DFT results

We ran PBEsol on neutral Se_Bi in Bi2O2Se (bismuth oxyselenide) (space group I4/mmm) (25-atom cell) and found that its avg. 1NN radial relaxation around the defect (+ outward, − inward) is -0.047 angstrom and its greatest distance moved by any host atom is 0.179 angstrom. When a nanosheet of MgZnI4 (space group P2/m) (1 layer) is calculated with PBEsol+D3(BJ), the electron affinity χ is 3.95 eV. When a (110)-oriented surface of Co3Ni (space group P4/mmm) (6.9 Å film) is calculated with PBEsol, the mean distance to the closest neighbouring atom is 2.384 angstrom, the vertical distance between the film's topmost and bottommost nuclei is 5.085 angstrom and the minimum distance between any two atoms is 2.377 angstrom. When a nanosheet of CdI2-type magnesium diiodide (3 layers) is calculated with rVV10, the cleaving energy is 0.26 J m⁻². We ran PET-OMAD-S (machine-learned potential) on a (100)-oriented surface of Pb2Be2MgS5 (space group C2/m) (12.9 Å film) and found that its specific surface energy is 0.12 J m⁻². When α-aluminum(III) oxide is calculated with SevenNet-l3i5+D3(BJ) (machine-learned potential), the volume per atom is 8.6 Å^3/atom. Measurements on it find a volume of 8.50 Å³/atom (diffraction). When a (100)-oriented surface of ScIn2N3 (space group Cmc21) (16.0 Å film) is calculated with HSE06, the electron affinity χ is 3.90 eV. When a nanosheet of alpha-titanium nitride iodide (space group Pmmn) (1 layer) is calculated with PBE+D3(BJ), the mean distance to the closest neighbouring atom is 2.273 angstrom, the thickness between the outermost atoms is 5.776 angstrom, the a is 3.503 angstrom and the unit-cell edge length b is 3.944 angstrom. When a (110)-oriented surface of TiTaSi4 (space group F222) (4.1 Å film) is calculated with LDA, the specific surface energy is 2.26 J m⁻². When a (100)-oriented surface of VTaO4 (space group I-4m2) (3.9 Å film) is calculated with PBEsol, the largest single-site spin moment (m_max) is 1.684 Bohr magnetons, the N(E) within ~0.2 eV of E_F is 0.455 states/eV per atom and the DOS spin polarization near E_F is 96.32 %. We ran PBEsol on neutral V_Ga in calcite-type gallium orthoborate (40-atom cell) and found that its avg. 1NN radial relaxation around the defect (+ outward, − inward) is 0.127 angstrom and its greatest distance moved by any host atom is 0.144 angstrom. When SiGeS2Se2 (space group P1) is calculated with PET-OMAD-S+D3(BJ) (machine-learned potential), the polycrystalline transverse sound velocity is 2.113 km s⁻¹ and the θ_D from elastic constants is 247.1 K.